DFT results

At the r2SCAN level, orthorhombic AgMoO6As (No. 61) shows a volume of 14.0 Å³/atom.

At the PBEsol level, trigonal Ti3Mg3C2O4 (No. 164) shows a volume of 9.7 Å³/atom.

According to r²SCAN+rVV10, orthorhombic H3ClI2 (No. 36) has a volume of 25.3 Å³/atom.

At the r2SCAN level, LaRh2Si (Cmcm) shows a volume of 18.8 Å³/atom.

According to PBEsol, tetragonal strontium gallium phosphide SrGa7P (No. 107) has a volume of 19.4 Å³/atom.

According to r²SCAN+D4, CuI (P-3m1) has a volume of 26.5 Å³/atom. As measured, CuI (F-43m) has a volume of 27.74 Å³/atom (diffraction).

At the r2SCAN level, orthorhombic Ti2VRe6Al3 intermetallic (No. 71) shows a volume of 14.4 Å³/atom.

At the r2SCAN level, tetragonal silver rhenium oxide AgReO4 (No. 84) shows a volume of 24.8 Å³/atom. Measurements on AgReO4 (I41/a) find a volume of 14.18 Å³/atom (297 K, diffraction).

At the r2SCAN level, KPt2 (Fd-3m) shows a volume of 19.4 Å³/atom.

According to r2SCAN, MgNa2Si5O12 pyroxene has a volume of 10.2 Å³/atom. Experimentally, MgNa2Si5O12 (P2/c) has a volume of 10.20 Å³/atom (diffraction).

At the r²SCAN+rVV10 level, cubic rubidium gold scandium iodide Rb2AuScI6 (No. 225) shows a volume of 39.6 Å³/atom.

At the r2SCAN level, rhombohedral RhBe3Zn2 intermetallic (No. 166) shows a volume of 11.1 Å³/atom.